DFT results

SG4 gives a (001)-oriented film of TiGa₂ (thickness: approx. 12 Å) a calculated band gap Eg of 0.00 eV. HSE12 predicts that a (100)-oriented film of SrMnSi (~10 Å thick, indexed on the ordered crystal's axes, outermost Sr replaced by Ca) has a calculated band gap Eg of 0.00 eV. HSE gives NiB₄ [R3̄m, no. 166] a calculated band gap Eg of 0.00 eV. HSE predicts that the (0 1 0) facet of BaPdIn [C2/m, no. 12] (4.7 Å thick layer) has a calculated band gap Eg of 0.00 eV. WC gives a (110) film of Sr2MgAu (about 8 Å thick (on the ordered crystal's own axes)) a calculated band gap Eg of 0.00 eV. GGA-PBEsol predicts that the (100) surface of Z-phase TaCrN [P4/nmm] (6.0 Å film) has a calculated band gap Eg of 0.00 eV. GGA-PBEsol gives Ag₂Cu₄AsPS₈ [Pm, no. 6] a calculated band gap Eg of 0.38 eV. optB86b-vdW gives a (110) film of BeSnSb2 (about 11 Å thick (on the ordered crystal's own axes), with P for the outermost Sb) (remark: doubtful: the gap is so narrow that the bands may be crossed or inverted) a calculated band gap Eg of 0.05 eV. HSEsol predicts that Ruddlesden-Popper Sr₂TiO₄ has a calculated band gap Eg of 3.45 eV. Experimentally, it has an optical gap of 3.46 eV (from a Tauc plot for an indirect gap, at an unstated temperature, by diffuse reflectance, on a powder). TASK predicts that the (1 1 0) facet of chalcopyrite CdSiSb₂ (9.0 Å thick layer) has a calculated band gap Eg of 0.58 eV. HISS predicts that a (001)-oriented film of NbRh (thickness: approx. 11 Å) has a calculated band gap Eg of 0.00 eV. vdW-DF3-opt2 gives the (101̄0) facet of Nb₆CN₂ [P3̄1m, no. 162] (18.4 Å thick layer) a calculated band gap Eg of 0.00 eV. LDA predicts that the (0001) facet of NiAl₆ [R3̄, no. 148] (11.2 Å thick layer) has a calculated band gap Eg of 0.00 eV. revTPSS predicts that Pb₃TeSeBr₂ [P1̄, no. 2] has a calculated band gap Eg of 1.08 eV. HSE predicts that the (1 0 0) facet of WPd₃ [Pmmn, no. 59] (9.0 Å thick layer) has a calculated band gap Eg of 0.00 eV. r²SCAN gives W₄Re₃MoSn₄ [Amm2, no. 38] a calculated band gap Eg of 0.00 eV. HSE predicts that the (112̄0) facet of B₂NP [R3m, no. 160] (7.3 Å thick layer) has a calculated band gap Eg of 1.26 eV. HISS+SOC gives the (0 0 1) facet of In₂HfO₅ [Cmcm, no. 63] (16.1 Å thick layer) a calculated band gap Eg of 4.49 eV. MS1 predicts that the (0 0 1) facet of CoPt [P4/nmm, no. 129] (7.2 Å thick layer) has a calculated band gap Eg of 0.00 eV. As measured, bulk CoPt (P4/mmm) has a band gap of 0 eV (metallic, no gap). HSE predicts that the (100) surface of Zr2N2O [I4/mmm] (6.0 Å film) has a calculated band gap Eg of 3.44 eV. HSE gives the (1 0 0) facet of ordered Ba₁.₅Sr₁.₅Mg [Immm, no. 71] (8.9 Å thick layer) a calculated band gap Eg of 0.00 eV. PBEsol+DMFT gives a two-dimensional structure of Nb₂Te [P4/nmm, no. 129] (1L) a calculated band gap Eg of 0.00 eV. rMS-RPBEl predicts that a (111) film of Mn3Sb (about 9 Å thick, with Rh for the outermost Mn) has a calculated band gap Eg of 0.00 eV. HSEsol gives the (0 0 1) facet of NbAu₄ [I4/mmm, no. 139] (10.2 Å thick layer) a calculated band gap Eg of 0.00 eV. HSE gives the (112̄0) facet of BaSc₂S₃ [P3̄m1, no. 164] (3.8 Å thick layer) a calculated band gap Eg of 0.00 eV. r2SCAN+D4 predicts that a two-dimensional structure of CdSbO₂F [P2₁/m, no. 11] (2L) has a calculated band gap Eg of 2.45 eV. LAK gives Mg₂Pt₃Si [R3̄m, no. 166] a calculated band gap Eg of 0.00 eV. r2SCAN+rVV10 predicts that the (112̄0) facet of PbVAsO₆ [P312, no. 149] (5.0 Å thick layer) has a calculated band gap Eg of 2.78 eV. SOGGA11-X gives AlGaP₂S₆Se₂ [P1, no. 1] a calculated band gap Eg of 5.01 eV. HSE12s predicts that Ti₅V₇ [P3̄m1, no. 164] has a calculated band gap Eg of 0.00 eV. r2SCAN+rVV10 gives the (1 0 0) facet of CaMnIrGe₂ [I4̄m2, no. 119] (8.0 Å thick layer) a calculated band gap Eg of 0.00 eV. HSE predicts that BaRh₂In [R3̄m, no. 166] has a calculated band gap Eg of 0.00 eV.